Computed values

| compound | space group | system | measured | theory | remark | result |
|---|---|---|---|---|---|---|
| tetragonal RhNbO$_4$ | I4$_1$md, tetragonal | - | - | r2SCAN+rVV10 | without LO-TO splitting | top optical phonon 820 cm-1 |
| orthorhombic SbF$_3$ | Imm2, orthorhombic | - | SbF3 (Ama2): volume 16.76 Å³/atom (diffraction) | r2SCAN+D3 | - | volume 16 Å³/atom |
| Li4MgP2 | R-3m | - | - | HSE06 | - | volume 15 Å³/atom |
| Mg7Ge4 | P-43m | - | - | r2SCAN | - | energy of formation -0.2 eV/atom |
| LaBe2Al | Cmmm | - | - | PBEsol, harmonic | - | lowest optical phonon at Γ (negative if imaginary) by PBEsol 73 cm⁻¹; highest phonon at Γ without the LO shift by PBEsol 707 cm⁻¹; lowest phonon among the waves that double the cell (negative if imaginary) by PBEsol -40 cm⁻¹; most imaginary phonon (negative, or 0 if there is none) by PBEsol -40 cm⁻¹; top of the phonon spectrum by PBEsol 708 cm⁻¹ |
| tetragonal RaBeCl$_4$ | I4$_1$/a, tetragonal | gap: HSE06, wavelength: 589, thickness: 500 | - | r2SCAN+rVV10 with independent particles and HSE06's gap, at 589 nm | - | refractive index at 589 nm, if that lies below the direct gap 1.75; birefringence at 589 nm, if that lies below the direct gap 0.007 |
| rhombohedral GeSe | R3m | - | - | derived from perturbation theory for the dielectric response (r2SCAN) | - | largest principal refractive index 5.07; mean Born charge of Ge 3.98 e |
| orthorhombic CaPb$_2$PdO$_6$ | Cmmm, orthorhombic | - | - | r2SCAN | - | width of the hyperbolic range of photon energy 0.00 eV; chroma C* 2; lightness L* 56; redness a* -1; yellowness b* 2; share of sunlight that a flat surface absorbs 77 % |
| defect chalcopyrite CdIn2Te4 | I-4 | - | band gap 1.15 eV (293 K, indirect, unpolarized, optical absorption) | GW (G₀W₀@r2SCAN) | - | computed band gap 1.9 eV |
| orthorhombic Na$_2$ZnS$_2$ | Ibam, orthorhombic | - | - | r2SCAN+rVV10 | - | density 2.84 g/cm³; energy above competing phases 13 meV/atom; cohesive energy 3.19 eV/atom |
| Rb3ScOF4 | Immm | - | - | r2SCAN | - | density 3.91 g/cm³; cohesive energy 4.65 eV/atom |
| tetragonal ScBeSiAs | P4/nmm, tetragonal | - | - | r2SCAN | - | energy of formation -0.6 eV/atom |
| Zr5CdP4 | P-3m1 | - | - | r2SCAN, from the optical spectrum | - | plasma energy of the free electrons 2.24 eV |
| chalcopyrite ZnSiAs$_2$ | I-42d, tetragonal | - | - | HSE06 | - | volume 22 Å³/atom |
| tetragonal PdAgBi$_4$ | P4/mmm, tetragonal | - | - | PBE | - | net moment 0.0 μB/atom |
| LiCaTl | Pnma | - | - | r2SCAN | - | width of the hyperbolic range of photon energy 0.00 eV; chroma C* 3; lightness L* 85; redness a* -1; yellowness b* 3; least plasma energy over polarisations 3.43 eV |
| tetragonal YCoGa$_5$ | P4/mmm, tetragonal | - | band gap 0 eV (a metal, no gap) | r2SCAN | - | computed band gap 0.0 eV |
| spinel CdGa$_2$O$_4$ | Fd-3m, cubic | - | band gap 3.5 eV (powder, diffuse reflectance) | HSE06 | - | computed band gap 3.4 eV |
| Ca3RhIr2Sn3 | P-62m | - | - | the learned potential PET-MAD, at its own relaxed structure and not DFT's | - | volume in a learned potential, at its own relaxed structure 21.52 Å³ per atom; formation energy in a learned potential, at its own relaxed structures -0.651 eV per atom; energy above rivals in a learned potential, at its own relaxed structures 46 meV per atom |
| NH4CuCl2 | I-4 | - | - | HSE06 | - | computed least direct gap 3.66 eV |
| cubic Lu$_3$ScBi$_4$ | Pm-3m, cubic | - | - | PBEsol | - | logarithmic mean energy of the phonons that couple 11.4 meV; product of λ and the phonons' mean square energy 25 meV² |
| hydrophilite (CaCl$_2$) | - | - | - | r2SCAN+rVV10 | - | change of the mean refractive index with pressure 16.44 10⁻³ per GPa; largest stress-optic coefficient 14.5 per TPa; largest acousto-optic figure of merit for longitudinal sound 8.65 10⁻¹⁵ s³/kg |
| antiperovskite Sc$_3$InN | Pm-3m, cubic | - | - | PBEsol | - | phonon-limited resistivity at 300 K along the best direction 19.54 μΩ cm; ratio of the highest to the lowest resistivity by direction 1.00; phonon-limited resistivity at 77 K by Ziman's formula 1.46 μΩ cm; rise of the phonon-limited resistivity with temperature at 300 K 0.43 % per K; Drude lifetime of the electrons at 300 K 28.4 fs; plasma energy in PBEsol 2.97 eV |
| ScI2Cl | C2/m | - | - | r2SCAN+rVV10 | - | computed band gap 2.3 eV |
| tetragonal LiCa$_2$C$_3$H | P4/mbm, tetragonal | - | - | r2SCAN | - | computed band gap 1.6 eV |
| trigonal LiMgHfH$_5$ | P3m1, trigonal | - | - | r2SCAN, from the Fermi surface | - | mean plasma frequency 3.63 eV |
| triclinic PtTe$_2$Br$_6$ | P-1, triclinic | - | - | rev-vdW-DF2 | - | density 5.22 g/cm³; energy above competing phases 62 meV/atom |
| fluorite-type ScH2 | Fm-3m | element: H | - | PBEsol, harmonic | - | lowest optical phonon at Γ (negative if imaginary) by PBEsol 1022 cm⁻¹; highest phonon at Γ without the LO shift by PBEsol 1208 cm⁻¹; lowest phonon among the waves that double the cell (negative if imaginary) by PBEsol 173 cm⁻¹; most imaginary phonon (negative, or 0 if there is none) by PBEsol 0 cm⁻¹; top of the phonon spectrum by PBEsol 1240 cm⁻¹; mean phonon frequency by PBEsol 813 cm⁻¹ |
| orthorhombic ThNbB$_4$ | Cmmm, orthorhombic | - | - | r2SCAN | - | net moment 0.0 μB/atom |
| trigonal RbSnSiH | P3m1, trigonal | - | - | HSE06 | - | computed band gap 1.6 eV |
| tetragonal BiSbO$_2$I$_2$ | P4mm, tetragonal | - | - | r2SCAN+rVV10 | - | density 7.18 g/cm³; energy above competing phases 51 meV/atom; cohesive energy 3.33 eV/atom |
| orthorhombic CaCuGa | Pnma, orthorhombic | - | - | r2SCAN | - | net moment 0.0 μB/atom |